Simulation summary

compound, space group, case, functional, remark, result, measured
orthorhombic In2ScN3, Cmc21, -, DFT (PBE), -, density ρ 5.628 g/cc; mean nearest-neighbor separation 2.134 angstrom; unit cell dimension a 10.70 angstrom; b 6.165 angstrom; c-axis lattice parameter 5.667 angstrom; mean bond length between the Sc site and its 4 nearest neighbours 2.112 angstrom, -
BaSrTi2O6, P4/mmm, -, r2SCAN meta-GGA, doubtful, reciprocal of the direction-averaged inverse hole effective mass 1.194 m0, -
trigonal ordered Ge1.5Si1.5N4, P31c, -, MS2, -, electron band mass 0.35 m0, -
zinc-blende TiC, F-43m, -, optB88-vdW, -, νH 0.383; vL (polycrystal) 7.722 km/s; isotropic aggregate VS 3.369 km/s; elastic Debye temperature θD 479.1 K, "TiC (Fm-3m): longitudinal speed of sound 10.09 km/s (ceramic, 96% dense, pulse-echo ultrasonic), transverse speed of sound 6.1 km/s (ceramic, 96% dense, pulse-echo ultrasonic), Debye temperature 845 K (calorimetric); TiC (phase not stated): Poisson's ratio 0.19 (near-stoichiometric)"
ScAu2, I4/mmm, -, DFT (PBE), -, cell volume per atom 18.7 Å³ per atom, -
Nb2WMoS8, Cm, -, PBE+D3(BJ), doubtful, N(E) within ~0.4 eV of EF 0.438 states/eV per atom, -
YRu2Si2, I4/mmm, at 12 GPa, PET-OMat-S (machine-learned potential), -, lowest zone-centre optic mode frequency (negative when imaginary) 156.7 1/cm, -
orthorhombic yttrium orthoniobate, Cmmm, -, DFT (PBE), -, electron band mass 0.89 m0, -
NiAg2In, P3m1, at 4 GPa, RPBE, -, cell volume per atom 17.5 Å³ per atom, -
rhombohedral Cs2GeCl3I3, R3m, -, DFT (PBE), -, cell volume per atom 41.2 Å³ per atom, -
monoclinic WHf2SiO8, P2, -, DFT (PBEsol), -, theoretical band gap Eg 0.00 eV, -
In5GaSb6, Pm, "+2.4% uniaxial strain along [010], other dimensions held", DFT (PBEsol), -, mean nearest-neighbor separation 2.784 angstrom; d_min(In–first shell) 2.816 angstrom; longest In–neighbour distance in the first coordination sphere 2.865 angstrom, -
monoclinic Hg6Si2O7, C2/m, "uniaxial ε_[100] = +1.6%, ε⊥ = 0", PBE+D3(BJ), -, mean nearest-neighbor separation 1.875 angstrom; d_min(Si–first shell) 1.644 angstrom; longest Si–neighbour distance in the first coordination sphere 1.664 angstrom, -
WMo2Si6, C222, "-4.5% uniaxial strain along [010], other dimensions held", PET-OMAD-S (machine-learned potential), -, strain energy Es 37.77 meV per atom; σ_uniaxial (tensile > 0) -22.13 GPa, -
rocksalt thallium monobromide, -, "ε_[001] = +2.4%, uniaxial", DFT (PBEsol), -, strain energy Es 2.532 meV per atom; σ_uniaxial (tensile > 0) 0.935 GPa, -
Fe8CuNi3, P-3m1, -, SevenNet-0 (machine-learned potential), -, polycrystalline shear modulus in the Voigt-Reuss-Hill approximation 24.00 GPa; Young's modulus (Voigt–Reuss–Hill average) 65.80 GPa; elastic constant C11 176.2 GPa; elastic constant C12 64.49 GPa; elastic constant C13 34.29 GPa; elastic constant C33 153.6 GPa, -
CdZnSn2O6, R3, -, DFT (PBEsol), -, theoretical band gap Eg 1.27 eV, -
1T-platinum(IV) selenide, P-3m1, "ε_[0001] = -1%, uniaxial", r2SCAN meta-GGA, -, N(E) within ~0.2 eV of EF 0.196 states/eV per atom; mean carrier speed at the Fermi energy 4.771 10⁵ m/s, -
Ta2S5, Cmmm, -, DFT (PBEsol), -, formation energy per atom -0.65 eV/atom, -
In3GaO6, R3, -, RPBE, -, theoretical band gap Eg 1.21 eV, -
trigonal AuCuSn2, P-3m1, "ε_[0001] = -3%, uniaxial", DFT (PBEsol), -, unit cell dimension a 4.263 angstrom; c-axis lattice parameter 5.092 angstrom; density ρ 10.32 g/cc; mean nearest-neighbor separation 2.635 angstrom; d_min(Sn–first shell) 2.724 angstrom; longest Sn–neighbour distance in the first coordination sphere 2.821 angstrom, "unstrained AuCuSn2 (P-3m1): a = 4.26, c = 5.269 Å (single crystal, X-ray diffraction)"
bcc wolfram, -, -, DFT (PBEsol), -, elastic constant C44 146.3 GPa; νH 0.297; vL (polycrystal) 5.265 km/s; isotropic aggregate VS 2.827 km/s; elastic Debye temperature θD 376.6 K, "C44 151 GPa (bcc, single crystal, 298 K), Poisson's ratio 0.28 (bulk), longitudinal speed of sound 5410 m/s, or 5.41 km/s (polycrystal, drawn), transverse speed of sound 2879 m/s (bcc, polycrystal), Debye temperature 312 K (298 K)"
monoclinic TiSiN2O, Cc, under biaxial strain of -1.2% in the (010) plane, r2SCAN meta-GGA, -, longest Ti–neighbour distance in the first coordination sphere 1.925 angstrom; lattice strain perpendicular to the (010) planes 1.268 %, -
orthorhombic ditantalum pentoxide, Pmmn, "(001) in-plane biaxial strain of +1%, no out-of-plane cell relaxation", PET-OMAD-S (machine-learned potential), doubtful, "strain energy Es 4.762 meV per atom; average in-plane normal stress (+ tensile, − compressive) 5.394 GPa", -